{"compound": "beta-magnesium molybdate", "system": "+1.5% strain applied along the [100] axis", "lab value": "unstrained MgMoO4 (C2/m): band gap 4.97 eV (single crystal, optical absorption edge)", "method": "HSE06", "theoretical bandgap energy [eV]": 5.35}
{"compound": "Ag2LiPt9", "space_group": "P-3m1", "method": "OFR2", "average DOS within approximately ±0.4 eV of the Fermi level [states/eV per atom]": 0.791}
{"compound": "CdLaSSb", "space_group": "R-3m", "method": "MACE-MPA-0 (machine-learned potential)", "G_VRH [GPa]": 9.87, "Hill Young's modulus EH [GPa]": 27.68, "elastic modulus C11 [GPa]": 73.15, "elastic modulus C12 [GPa]": 46.77, "elastic modulus C13 [GPa]": 29.24, "elastic modulus C33 [GPa]": 69.39}
{"compound": "Sc2TiPd", "space_group": "P4/mmm", "method": "MS0", "enthalpy of formation [eV per atom]": -0.40}
{"compound": "AlGaZn2", "space_group": "Pmma", "method": "PBEsol", "a-axis lattice constant [Å]": 3.970, "lattice parameter b [Å]": 3.968, "cell length c [Å]": 7.814, "theoretical density [g/cm³]": 6.138, "average nearest-neighbor distance [Å]": 2.724}
{"compound": "Hf3Y4", "space_group": "I4/mmm", "system": "+3% (001) biaxial strain, out-of-plane dimension fixed", "method": "HSE06", "remark": "doubtful: the average over energy may be far from the value at the Fermi level itself, and can even change the other way", "average DOS within approximately ±0.2 eV of the Fermi level [states/eV per atom]": 1.110}
{"compound": "Ru6Al4SiGe", "space_group": "C2/m", "system": "-0.5% uniaxial strain along [100]", "method": "optB88-vdW", "average DOS within approximately ±0.4 eV of the Fermi level [states/eV per atom]": 0.558}
{"compound": "CoPdPt4", "space_group": "Pmmm", "method": "LDA", "total magnetic moment per atom [μB/atom]": 0.49}
{"compound": "AsCuLiRb", "space_group": "P2_1/m", "system": "+3% (001) biaxial strain, out-of-plane dimension fixed", "method": "DSH", "theoretical bandgap energy [eV]": 1.68}
{"compound": "LiO6Pb2Ti", "space_group": "R3", "system": "-3% strain applied along the [1-100] axis", "method": "SevenNet-0 (machine-learned potential)", "mean atomic volume [A^3/atom]": 12.8}
{"compound": "SeSn2Te", "space_group": "Pmn2_1", "method": "MACE-MPA-0 (machine-learned potential)", "remark": "doubtful: it includes the strain energy of another functional's geometry", "enthalpy of formation [eV per atom]": -0.34}
{"compound": "orthorhombic magnesium silicon nitride", "space_group": "Pna2_1", "method": "PBEsol", "hole effective mass mh* harmonically averaged over directions [m_e]": 1.404, "median of the optical transition energies [eV]": 8.736}
{"compound": "beta-Nb2C", "space_group": "P-31m", "system": "-1% uniaxial strain along [11-20]", "method": "r2SCAN", "mean atomic volume [A^3/atom]": 14.0}
{"compound": "AsCHf4", "space_group": "I4_1md", "method": "PBEsol", "mean atomic volume [A^3/atom]": 19.2}
{"compound": "AsAu2Cs4P", "space_group": "Amm2", "method": "HSE06", "average electron effective mass [m_e]": 0.43}
{"compound": "HfS6SnZr", "space_group": "P3m1", "method": "r²SCAN+rVV10", "mean atomic volume [A^3/atom]": 22.7}